Calculated properties

Within DD-RSH-CAM with spin-orbit coupling, tetragonal TlInTe2 is found to have a calculated E_g of 0.8 eV. When it is measured, the band gap is 0.86 eV (indirect).
Within DFT-LDA, Nb6BS3 (P6322) is found to have a net spin moment of 0.0 μ_B/atom.
CsSnBrCl2 perovskite (P4/mmm) was studied in r2SCAN+rVV10, where its net spin moment equals 0.0 μ_B/atom.
Li2HfN2 (Pmma) was studied in r2SCAN meta-GGA, where its volume per atom equals 12 Å^3/atom.
Within r2SCAN meta-GGA, CuMnSeI (P4/nmm) is found to have a maximum local moment m_max of 4.07 Bohr magnetons, a J_s of 0.00 T and an energy change from FM to the most stable non-FM ordering of -428.6 meV per magnetic atom.
NaNiTiO4 (P21/m) was studied in r2SCAN meta-GGA, where its ρ equals 3.92 g/cm³, its formation energy ΔE_cp relative to the most competing phases equals 70 meV/atom and its cohesion energy equals 5.31 eV atom⁻¹.
Mg2PtH (I4/mcm) was studied in DFT (PBE), where its volume per atom equals 15 Å^3/atom.
BiMnO2(OH) (Cc) was studied in BEEF-vdW, where its ΔE_f equals -1.2 eV atom⁻¹.
Within r2SCAN meta-GGA, IrZn (P63/mmc) is found to have a modulus of rigidity of 98 GPa and a Young's modulus of 258 GPa.
Within HSE06 hybrid DFT, K4Au(N3)2Cl (P-3m1) is found to have a calculated E_g of 2.9 eV.
Fe3Co3Ge2 (P-4m2) was studied in r2SCAN meta-GGA, where its volume per atom equals 11 Å^3/atom.
Within r2SCAN+rVV10, Bi2O2Se (I4/mmm) is found to have a ΔE_f of -1.1 eV atom⁻¹. In the lab, it shows a formation enthalpy of -438 kJ/mol (give or take 0.035, at 298 K, from decomposition pressures).